First-principles data

According to HSE06, scheelite-type BaMoO4 in I41/a has a theoretical band gap Eg of 5.6 eV. Experiment gives BaMoO4 (I41/a) a band gap of 4.43 eV (Urbach fit of absorption edge).
At the HSE06+D3 level, InTaS4 in P2/c, monoclinic shows a theoretical band gap Eg of 1.1 eV.
At the GW (G0W0@r²SCAN) level, Cs2XeF6 in Cmce shows a theoretical band gap Eg of 5.3 eV.
According to r²SCAN+rVV10, CrRuTe3 in Pm, monoclinic has a theoretical band gap Eg of 0.0 eV.
At the GW (G0W0@r²SCAN) level, beta-strontium cyanamide shows a theoretical band gap Eg of 5.5 eV.
At the HSE06 level, Ba4Sm4Zn2Ni2Mn2Fe2O21 in P-4m2 (remark: 4f levels left out) shows a theoretical band gap Eg of 1.9 eV.
At the HSE06 level, ferroelectric orthorhombic zirconia shows a theoretical band gap Eg of 5.5 eV. Measurements on ZrO2 (phase not stated) find a band gap of 5.8 eV (indirect).
At the r2SCAN level, AlGe2MoN5 in Imm2 shows a theoretical band gap Eg of 0.8 eV.
According to r2SCAN, BaCu3PSe5 in P-1, triclinic has a theoretical band gap Eg of 0.0 eV.
According to rev-vdW-DF2, Bi4As2Se3 in P-3m1 has a theoretical band gap Eg of 0.1 eV.
At the HSE06 level, Ba3SiO in Pnma shows a theoretical band gap Eg of 0.6 eV. When Ba3SiO (Pnma) is measured, the band gap is 0.62 eV (orthorhombic inverse perovskite, ceramic, 300 K, diffuse reflectance).
According to r²SCAN+U, FeMoO3 in Pnma, orthorhombic has a theoretical band gap Eg of 1.0 eV.
At the r2SCAN level, Nb5CuB3 in P-1, triclinic shows a theoretical band gap Eg of 0.0 eV.
At the HSE06 level, LiBe3AlC2H2 in P63mc, hexagonal shows a theoretical band gap Eg of 2.0 eV.
According to HSE06+D3, manganese(III) fluoride in C2/c, monoclinic has a theoretical band gap Eg of 3.5 eV.
According to r2SCAN, SrCe2Se4 in I-42d, tetragonal has a theoretical band gap Eg of 1.0 eV.
At the r2SCAN level, KNa13LaTcSi4O20 in P1, triclinic shows a theoretical band gap Eg of 0.9 eV.
According to r2SCAN, HfMo2O5 in P-1, triclinic has a theoretical band gap Eg of 0.3 eV.
At the r²SCAN+rVV10 level, In4As2S3 in P3m1 shows a theoretical band gap Eg of 0.0 eV.
At the r²SCAN+rVV10 level, Re2BrCl7 in P2/c, monoclinic shows a theoretical band gap Eg of 1.3 eV.
At the r²SCAN+U level, TiTaO3 in Pmn21, orthorhombic shows a theoretical band gap Eg of 1.5 eV.
At the r²SCAN+U level, TiSbO2 in Cmc21, orthorhombic shows a theoretical band gap Eg of 0.0 eV.
According to r²SCAN+rVV10, BiSi2Se6 in P-1, triclinic has a theoretical band gap Eg of 1.5 eV.
According to r²SCAN+U, iron phosphate in I41/amd, tetragonal has a theoretical band gap Eg of 2.6 eV.
According to r2SCAN, V3Sn in Pm-3n, cubic has a theoretical band gap Eg of 0.0 eV. Experiment gives V3Sn (Pm-3n) a band gap of 0 eV (A15, a metal, no gap).
According to r2SCAN, Zr2Co3Al in R-3m, rhombohedral (no spin) has a theoretical band gap Eg of 0.0 eV.
At the r2SCAN level, ZrNbN2 in R-3m, rhombohedral shows a theoretical band gap Eg of 0.0 eV.
According to r²SCAN+U, MnSi2B2O8 in P21/c, monoclinic has a theoretical band gap Eg of 5.0 eV.
At the r2SCAN level, ScGaHfO5 in P2/m shows a theoretical band gap Eg of 4.3 eV.
At the HSE06 level, Cs2ErInBr6 in I4/m (remark: 4f levels left out) shows a theoretical band gap Eg of 3.5 eV.
At the HSE06 level, palladium(II) disulfate in Cmcm, orthorhombic shows a theoretical band gap Eg of 2.5 eV.
At the HSE06 level, NaBe4N3 in Cmcm, orthorhombic shows a theoretical band gap Eg of 5.1 eV.